First-principles data

When MgLu3Rh3Cu2 (Amm2) (ε_biax = -1.6% in the (001) plane) is calculated with PBEsol, the theoretical band gap is 0.00 eV.

We ran LDA on trigonal Se (remark: doubtful: the result may owe much to the strain of another method's geometry) and found that its theoretical band gap is 1.17 eV. Experimentally, it has a band gap of 1.85 eV.